| crystal | space group | case | measured | theory | remark | result |
|---|---|---|---|---|---|---|
| Nb4ZnSiC2 | P-6m2 | - | - | rev-vdW-DF2 | - | density of states N(E) averaged over approximately EF ± 0.2 eV 0.436 states/eV per atom |
| tetragonal zircon BiVO4 | I41/amd | +0.8% uniaxial strain along [100] | - | HSE06 | - | computed minimum direct energy gap 3.915 eV; strain energy per atom 0.428 meV/atom; uniaxial normal stress (compression negative) 1.208 GPa |
| SnHf4O9 | C2 | - | - | r²SCAN | - | V/N 16.0 Å³/atom |
| Ca2HfNbSb4 | P2/m | - | - | HSE06 | without LO-TO splitting | maximum zone-center phonon frequency (no LO-TO splitting) 210 cm-1 |
| CdHgO2 | P63/mmc | - | CdHgO2 (C2/m): volume = 15.04 Å³/atom (diffraction) | vdW-DF2 | - | V/N 18.4 Å³/atom |
| SrCO3 | R3m | +1% uniaxial strain along [1-100] | unstrained SrCO3 (strontianite, Pnma): static permittivity = 8.85 (at 167 kHz) | r2SCAN+D3(BJ)-ATM | - | static dielectric constant ε0 7.8 |
| NaYRuH6 | F-43m | - | - | N12 | without LO-TO splitting | maximum zone-center phonon frequency (no LO-TO splitting) 1827 cm-1 |
| SrAg | R-3m | - | - | PBEsol | - | computed energy band gap 0.00 eV |